Within r2SCAN, TaLuO4 in P4/nbm is found to have an atomic volume of 10.8 Å3/atom. When TaLuO4 (P2/c) is measured, the volume is 11.92 Å³/atom (diffraction).